Calculated properties

At the PBE level, Hf₂ZrSi₃N₈ [P1] (biaxially strained by +2% in the (010) plane) shows a calculated band gap of 2.6 eV.

According to SevenNet-0 (machine-learned potential), SrCaHf2O6 [P4/mmm] (remark: without LO-TO splitting) has a top zone-centre optical mode of 798 cm-1.

Measurements on unstrained PtPb4 (P4/nbm) find a volume of 26.55 Å³/atom (diffraction). According to SevenNet-0 (machine-learned potential), intermetallic PtPb₄ [P4/nbm] (biaxially strained by -2.25% in the (100) plane) has a volume per atom of 28 Å^3/atom.

According to PBE, Ag2CoSnO4 [C2/m] (spins ferromagnetic) has a unit cell dimension a of 12.79 angstrom, a length of lattice vector b of 3.182 angstrom, a c lattice constant of 5.537 angstrom, a mass per unit volume of 6.823 g/cm³, a mean nearest-neighbor separation of 2.099 angstrom and a β angle of the conventional unit cell of 98.95 °.

At the PBEsol level, ordered Ta₀.₅Nb₀.₅AsO₅ [Pm] shows a me* of 0.40 mₑ.

At the PET-OMat-S (machine-learned potential) level, CoNi₄Si₁₀ (cobalt nickel silicide) [Immm] (-3% biaxial strain in (100), no Poisson relaxation) shows a total energy per atom referenced to zero strain of 26.21 meV per atom and a mean in-plane stress σ∥ (positive = tensile) of -11.92 GPa.

At the revPBE level, Hf₂Al₃C₄ (hafnium aluminum carbide) [P6₃/mmc] (remark: doubtful: it includes the strain energy of another functional's geometry) shows a heat of formation of -0.5 eV per atom.

At the PBEsol level, Bi₃Sb (bismuth antimonide) [Pm] (remark: without LO-TO splitting) shows a top zone-centre optical mode of 118 cm-1.